Simulation summary

PBEsol+D3 gives Cu2SrGeS4 (I-42m) a calculated lowest direct band-gap energy E_dir of 0.774 eV.
DFT (LDA) predicts that V2HfSSe5 (P3m1) (on the lattice of HfZr2SSe5) has a density of states within about 0.2 eV of the Fermi energy of 0.755 states/eV per atom, a DOS spin polarization near EF of 83.22 % and a maximum spin magnetic moment on a single atom of 1.216 Bohr magnetons.
BEEF-vdW gives GaCo6MgC2 (Fm-3m) (+1.5% uniaxial strain along [111]) a net spin moment of 0.11 Bohr magnetons per atom.
r²SCAN+rVV10 gives α-GeS a cell volume per atom of 21.1 A^3/atom. When it is measured, the volume is 20.54 Å³/atom (diffraction).
DFT-r2SCAN predicts that ZrPtGe (Pnma) (-0.5% biaxial strain in the (001) plane) has a density of states within about 0.4 eV of the Fermi energy of 0.241 states/eV per atom, a strain energy per atom of 0.928 meV/atom and an average in-plane normal stress (+ tensile, − compressive) of -1.586 GPa.
DFT-r2SCAN gives Au2Ni5Sb (I4/mmm) (on the lattice of Ni5Mn2Sb) a bulk modulus B of 280 GPa.
SOGGA gives MnMoVGe (F-43m) (remark: not the ground state) a bulk modulus B of 209 GPa.
DFT-PBEsol gives ε-SnAg3 (Pmmn) (+4.5% shear strain between [010] and [001]) a calculated band gap of 0.00 eV. When unstrained SnAg3 (Pmmn) is measured, the band gap is 0 eV (a metal, no gap).